Computed values

Measurements on Rb2Se (Fm-3m) find a volume of 42.97 Å³/atom (diffraction). Within PBE+D3(BJ), antifluorite dirubidium selenide (#225) is found to have a mean atomic volume of 43.2 Å³/atom.
Within HSE06+D3(BJ), Bi2SeSI2 (Pmc21) is found to have a calculated bandgap of 2.27 eV.
Within SevenNet-0 (machine-learned potential), a neutral Tl vacancy (next to 3 P and 1 Sb) in Tl3Al3P3SbAs2 (P31m) (36-atom cell, from the pure elements) is found to have a formation enthalpy of 1.83 eV.
Within r2SCAN+D3(BJ), a 2D sheet of bismuth tellurium iodide (#156) (2 layers) is found to have a me* of 0.30 m₀.
The (110) surface of Pb2Sn4Se3Te3 (P2/m) (11.3 Å film) was studied in r²SCAN, where its ionization potential (IP) equals 4.61 eV.
The (110) surface of rock-salt SrO (Fm-3m) (3.6 Å film) was studied in LDA, where its surface energy γ equals 1.09 J/m².
Within LDA, the neutral point defect Vac_Hf in HfTi3C2N2 (#25) (32-atom cell, from the pure elements) (remark: doubtful: it includes the strain energy of another functional's geometry) is found to have a formation enthalpy of 6.74 eV.
The (010) facet of CoFe (#65) (8.0 Å film) was studied in PBEsol, where its surface energy γ equals 2.64 J/m².